Computed values

PBEsol run on CdTa₂O₆ (C2/m, no. 12) finished: ε_∞ (isotropic average) = 4.540, long-wavelength refractive index n_∞ averaged over polarisation directions = 2.131
PBE run on YAlO₃ (R3̄c, no. 167) finished: ε_∞ (isotropic average) = 4.238, long-wavelength refractive index n_∞ averaged over polarisation directions = 2.059, signed birefringence (n_ε − n_ω) = -0.047; vs measured: YAlO3 (Pnma): refractive index 1.938 (at 589 nm), size of the birefringence 0.017 (single crystal, at 589 nm); YAlO3 (orthorhombic distorted perovskite (Pbnm), Pnma): electronic permittivity 3.7 (single crystal, along c, 300 K, spectroscopic ellipsometry)
r2SCAN run on Li3PSe3S (Cm) finished: ε_∞ (isotropic average) = 4.499, long-wavelength refractive index n_∞ averaged over polarisation directions = 2.121
PBEsol run on Au₄Br₃Cl (Imm2, no. 44) finished: ε_∞ (isotropic average) = 5.742, long-wavelength refractive index n_∞ averaged over polarisation directions = 2.396
PBEsol run on YScIn₂N₄ (Pmm2, no. 25) finished: ε_∞ (isotropic average) = 9.335, long-wavelength refractive index n_∞ averaged over polarisation directions = 3.055
PBEsol run on ZrTiO₄ (I4₁/a, no. 88) finished: ε_∞ (isotropic average) = 6.092, long-wavelength refractive index n_∞ averaged over polarisation directions = 2.468, signed birefringence (n_ε − n_ω) = -0.197; vs measured: ZrTiO4 (Pbcn): refractive index 2.2 (film, at 500 nm)
PBEsol run on Mg6P3BrCl2 (R32) (remark: doubtful) finished: ε_∞ (isotropic average) = 5.560, long-wavelength refractive index n_∞ averaged over polarisation directions = 2.358
RPBE run on Ba₂ScTaO₆ (Amm2, no. 38) finished: ε_∞ (isotropic average) = 4.856